First-principles data

| Crystal | Symmetry | Functional | Volume [Å³ per atom] | observed |
|---|---|---|---|---|
| MnInCrO4 | No. 74 | r²SCAN+U | 12.0 | - |
| (NH4)3Al2(PO4)3 | No. 15 | DFT (r2SCAN) | 8.8 | volume = 8.77 Å³/atom (293 K, diffraction) |
| IrCuZn2 | No. 123 | DFT (r2SCAN) | 13.0 | - |
| Rb2PaBr4Cl2 | No. 12 | r²SCAN+rVV10 | 33.8 | - |
| Zn11AlSn | No. 12 | DFT (r2SCAN) | 15.8 | - |
| TbPtGa | No. 62 | DFT (r2SCAN) | 19.5 | volume = 19.24 Å³/atom (diffraction) |
| Ag4TeSe2 | P1 | DFT (r2SCAN) | 23.4 | - |
| C20H18O | P-1 | r²SCAN+rVV10 | 8.6 | - |
| CsBaPuBr6 | No. 163 | r²SCAN+U | 46.9 | - |
| RbInP2S7 | No. 5 | r²SCAN+rVV10 | 25.1 | - |
| AgAs2Br | P3m1 | r²SCAN+rVV10 | 24.4 | - |
| Ti2Ni3Cu3 | R32 | DFT (r2SCAN) | 12.2 | - |
| Sr5Pd2Sn | No. 140 | DFT (r2SCAN) | 33.4 | - |
| MnOF2 | No. 14 | r²SCAN+U | 13.2 | - |
| Fr3FeF6 | Fm-3m | r²SCAN+U | 22.4 | - |
| TlAcS2 | No. 166 | r²SCAN+rVV10 | 30.8 | - |